DFT results

When O$_{16}$P$_4$SbV$_3$ (space group Pm) is calculated with r2SCAN+U, the formation energy from the elements is -2.38 eV atom⁻¹.
We ran r2SCAN meta-GGA on Ba$_2$CuGe$_3$ (space group Fmmm) and found that its elastic shear modulus is 39.1 GPa, its Young's modulus of elasticity is 93.8 GPa, its lateral contraction ratio ν is 0.20, its calculated density is 5.77 g cm⁻³, its incompressibility K is 51.7 GPa and its universal anisotropy is 0.16.
We ran r2SCAN meta-GGA on Ta4CTe5 (space group C2/m) and found that its real dielectric function ε$_1$(633 nm) is 7.9 and its ε″(633 nm) is 12.
We ran r2SCAN meta-GGA on Ga$_6$PtSr (space group P4/mmm) and found that its density of states at the Fermi level is 0.26 per eV per atom.
We ran r2SCAN shifted to the HSE06 gap on CrDy$_6$S$_{14}$Si$_2$ (space group P1) and found that its n(589 nm) at 44° from c is 2.56, its refractive index at 589 nm for light polarized at 19° to b is 2.61 and its refractive index at 589 nm in a direction 30° from the a axis is 2.69.
We ran r2SCAN meta-GGA on AlMo$_4$W (space group C2/m) and found that its W-5d N(E$_F$) per eV per W atom is 0.41, its Mo-4d N(E$_F$) per eV per Mo atom is 0.51 and its Al-3p N(E$_F$) per eV per Al atom is 0.17.
We ran r2SCAN+U shifted to the HSE06 gap on CrKNa$_2$O$_4$ (space group I222) and found that its real part of the refractive index for E ∥ a at 589 nm is 1.80, its refractive index n along [010] at λ = 589 nm is 1.75 and its index of refraction for c-polarized light (589 nm) is 1.76.
When IrPd$_3$Sn$_4$ (space group Pm) is calculated with r2SCAN meta-GGA, the ħω_p is 3.93 eV, the root mean square (RMS) electron velocity on the Fermi surface is 6.62 ×10⁵ m/s, the ρ$_{0λ}$ product is 22.4 ×10⁻¹⁶ Ω m², the lowest free-carrier plasma energy is 2.89 eV, the maximum Drude plasma frequency is 4.55 eV and the ρλ product along the best axis is 18.3 ×10⁻¹⁶ Ω m².
We ran HSE06 hybrid DFT on C10H22Cl2CuN2O8S2 (space group P-1) and found that its largest sphere-integrated Cu moment magnitude is 0.58 μ_B.
When Br$_2$IMnRb (space group P2$_1$/m) is calculated with r2SCAN+U+rVV10, the calculated minimum direct band gap is 3.96 eV and the calculated band-gap energy (incl. SOC) is 3.80 eV.
We ran r2SCAN meta-GGA on GaHfNb$_2$ (space group Cmcm) and found that its Fermi-level DOS including spin-orbit effects is 0.81 per eV per atom.
When CuRbSe$_3$U (space group Cmcm) is calculated with r2SCAN+rVV10, the VBM-referenced center of mass of the occupied U 5f partial DOS is -0.69 eV, the number of 4p electrons per selenium atom in filled states is 4.6 and the VBM-referenced center of mass of the occupied Se 4p partial DOS is -2.88 eV.
When Nd$_2$O$_6$Te (space group P2$_1$2$_1$2$_1$) is calculated with r2SCAN meta-GGA, the formation energy from the elements is -2.70 eV atom⁻¹. Experiment gives it a formation enthalpy of -2426 kJ/mol (at 298 K, from vapour pressures and drop calorimetry).
We ran r2SCAN meta-GGA on Cr$_3$Ge$_2$Zr (space group P6$_3$/mmc) and found that its Zr-4d N(E$_F$) per eV per Zr atom is 0.42, its Cr-3d N(E$_F$) per eV per Cr atom is 0.53, its Ge-4s N(E$_F$) per eV per Ge atom is 0.034 and its Ge-4p N(E$_F$) per eV per Ge atom is 0.12.
When NaCrSeS (space group R3m) is calculated with r2SCAN meta-GGA, the Cr magnetic moment is 2.87 μ_B, the Se magnetic moment is -0.10 μ_B and the S magnetic moment is -0.06 μ_B.
When C$_{11}$H$_{13}$CuNO$_6$ (space group P2$_1$) is calculated with r2SCAN+rVV10, the number of 2p electrons per carbon atom in filled states is 2.6, the VBM-referenced center of mass of the occupied C 2p partial DOS is -5.27 eV, the number of 2p electrons per oxygen atom in filled states is 4.8 and the VBM-referenced center of mass of the occupied O 2p partial DOS is -4.36 eV.
When CuRuScZr (space group P4mm) is calculated with r2SCAN meta-GGA (remark: metallic, and in good metals electrons carry most of the heat), the electronic thermal conductivity LσT at 300 K (Wiedemann–Franz) is 25 W/(m K), the B/G ratio is 2.36, the longitudinal sound velocity v$_L$ is 5.29 km/s, the shear wave velocity is 2.75 km/s, the Debye sound velocity v$_D$ is 3.08 km/s, the θ$_{Debye}$ is 356 K and the minimum lattice thermal conductivity is 0.90 W/(m K).
We ran r2SCAN meta-GGA on CrMn$_4$V$_5$ (space group P4/mmm) and found that its C$_{abs}$/V of a small sphere in water (400–700 nm) is 8.8 μm²/μm³ and its C$_{abs}$/V of a small sphere in water (700–1350 nm) is 5.7 μm²/μm³.
When the 237Np Mössbauer spectrum of Tl3U3NpS8 (space group R-3m) is calculated with r2SCAN+rVV10, the Np Mössbauer shift δ (w.r.t. NpAl$_2$) is 18 mm/s.
When C$_{20}$H$_{14}$Cl$_2$ (space group P2$_1$/c) is calculated with r2SCAN+rVV10 shifted to the HSE06 gap, the refractive index n along [010] at λ = 589 nm is 1.83, the refractive index at 589 nm in a direction 27° from the a axis is 2.06 and the n(589 nm) at 35° from c is 2.37.
When BaOSSn (space group Pbcm) is calculated with r2SCAN+rVV10, the average Bader volume of Ba is 27.3 Å^3, the average Bader volume of Sn is 29.1 Å^3, the average Bader volume of O is 15.5 Å^3 and the average Bader volume of S is 31.6 Å^3.
When AlK$_3$O$_8$P$_2$ (space group C2/m) is calculated with r2SCAN meta-GGA, the number of 3p electrons per potassium atom in filled states is 6.0, the VBM-referenced center of mass of the occupied K 3p partial DOS is -11.71 eV, the number of 3p electrons per aluminum atom in filled states is 0.8, the VBM-referenced center of mass of the occupied Al 3p partial DOS is -5.90 eV, the number of 3p electrons per phosphorus atom in filled states is 1.1 and the VBM-referenced center of mass of the occupied P 3p partial DOS is -5.08 eV.
When Ga$_6$Mg$_2$Pt (space group C2/m) is calculated with r2SCAN meta-GGA, the imaginary part of the interband dielectric function at 3 eV is 18 and the imaginary part of the interband dielectric function at 5 eV is 5.0.
We ran r2SCAN+U on Ba4NiOs2O12 (space group R-3m) and found that its V$_{zz}$(Ni) is -0.18 ×10²¹ V/m², its nickel electric field gradient (EFG) asymmetry parameter is 0.00, its magnitude of the Ni quadrupole coupling constant is 0.696 MHz and its highest zero-field quadrupole resonance frequency of the Ni nuclei is 0.348 MHz.
When CsLaO2 (space group P63/mmc) is calculated with r2SCAN meta-GGA, the La–O nearest-neighbor distance is 2.47 Å and the Cs–O nearest-neighbor distance is 3.14 Å.
We ran r2SCAN meta-GGA on Nb$_5$Ta$_4$Ti$_2$ (space group P$\bar{1}$) and found that its number of 3d electrons per titanium atom in filled states is 2.8, its occupied Ti 3d band centre relative to E$_F$ is -1.25 eV, its number of 5d electrons per tantalum atom in filled states is 4.0, its occupied Ta 5d band centre relative to E$_F$ is -1.67 eV, its number of 4d electrons per niobium atom in filled states is 4.3 and its occupied Nb 4d band centre relative to E$_F$ is -1.65 eV.
We ran r2SCAN+rVV10 on AgPo$_2$Y (space group P$\bar{4}$2$_1$m) and found that its average Bader volume of Y is 17.0 Å^3, its average Bader volume of Ag is 24.7 Å^3 and its average Bader volume of Po is 41.6 Å^3.
We ran r2SCAN meta-GGA on B2 TiOs (space group Pm-3m) and found that its imaginary part of the interband dielectric function at 3 eV is 36 and its imaginary part of the interband dielectric function at 5 eV is 15.
We ran r2SCAN+rVV10 on C$_{20}$H$_{34}$N$_6$NiO$_4$ (space group P$\bar{1}$) and found that its onset of opposite-spin states below the top of the valence band is 1.02 eV and its spin splitting between the conduction band edges is 0.01 eV.
When Ir$_2$Sb$_2$Sr (space group P4/nmm) is calculated with r2SCAN meta-GGA, the net magnetic moment μ is 0.05 μB/atom.
We ran r2SCAN meta-GGA on CuHf$_3$N (space group Cmcm) and found that its density of states at the Fermi level is 0.60 per eV per atom.
We ran r2SCAN meta-GGA on MgCu2-type Ni$_2$Pr and found that its density of states at the Fermi level is 0.43 per eV per atom.